LuNbSe4 (space group P-6m2)
functional: optB88-vdW
DOS within ~0.2 eV of E_F: 1.167 states/eV per atom

NbCrCSi (space group R3m)
functional: vdW-DF2
DOS within ~0.2 eV of E_F: 0.788 states/eV per atom
average Fermi velocity: 2.639 10⁵ m/s
DOS spin polarization near E_F: 0.12 %
maximum local spin moment: 1.193 μ_B

Sn₂CuPt (space group P-3m1)
functional: r2SCAN
DOS within ~0.2 eV of E_F: 0.362 states/eV per atom
average Fermi velocity: 9.403 10⁵ m/s

hexagonal InNi₂, at 6 GPa
functional: LAK
DOS within ~0.2 eV of E_F: 0.611 states/eV per atom

Sn₅C₃Ge₂ (space group P3m1)
functional: PBEsol
DOS within ~0.2 eV of E_F: 0.242 states/eV per atom

LaLuTi2O6 (space group I-42m), on the lattice of LaLuAl2O6
functional: AM05
DOS within ~0.2 eV of E_F: 0.489 states/eV per atom

CdSnS2 (space group P4mm), at 0.5 GPa
functional: LDA
remark: doubtful
DOS within ~0.2 eV of E_F: 0.185 states/eV per atom

W₃Ta₂CN₄ (space group P-6m2), biaxial ε_∥ = +2%, (11-20) plane
functional: TPSS
DOS within ~0.2 eV of E_F: 0.389 states/eV per atom

SnSi₃C₂Ge₂ (space group Pm), shear strain of +3.6% between the [001] and [010] directions
functional: GFN1-xTB (tight binding)
remark: doubtful: it relaxed to a cell whose proportions differ from the given one's by over 8%
DOS within ~0.2 eV of E_F: 0.240 states/eV per atom
strain energy per atom: 3.137 meV per atom
shearing stress: 1.731 GPa

MoNbTe₄ (space group P-6m2)
functional: SCAN
DOS within ~0.2 eV of E_F: 0.527 states/eV per atom

AuBi3 (space group P4/mmm), at 3 GPa
functional: r²SCAN+D3(BJ)
DOS within ~0.2 eV of E_F: 0.424 states/eV per atom
average Fermi velocity: 11.73 10⁵ m/s

CuO (space group P4₂/mmc)
functional: LDA
DOS within ~0.2 eV of E_F: 0.549 states/eV per atom
average Fermi velocity: 3.034 10⁵ m/s
polycrystalline shear modulus in the Voigt-Reuss-Hill approximation: 18.37 GPa
Young's modulus E in the Hill approximation: 53.38 GPa
C11: 251.7 GPa
C12: 101.2 GPa
measured: CuO (C2/c): shear modulus 47 GPa (polycrystal, measured elastic data extrapolated to full density), Young's modulus 125 GPa (polycrystal, measured elastic data extrapolated to full density)

GaSb (space group R-3m), at 2 GPa
functional: r2SCAN
DOS within ~0.2 eV of E_F: 0.487 states/eV per atom
average Fermi velocity: 13.54 10⁵ m/s

SnCuO2, sheet, +0.8% uniaxial strain along a shortest lattice vector
functional: PBE
remark: doubtful
DOS within ~0.2 eV of E_F: 0.235 states/eV per atom

AgZn (space group Pm-3m), on the lattice of CuZn
functional: r2SCAN
DOS within ~0.2 eV of E_F: 0.206 states/eV per atom
average Fermi velocity: 15.44 10⁵ m/s

MoTiS₄ (space group P-6m2), at the lattice parameters of WMoS₄
functional: LDA
remark: doubtful
DOS within ~0.2 eV of E_F: 0.179 states/eV per atom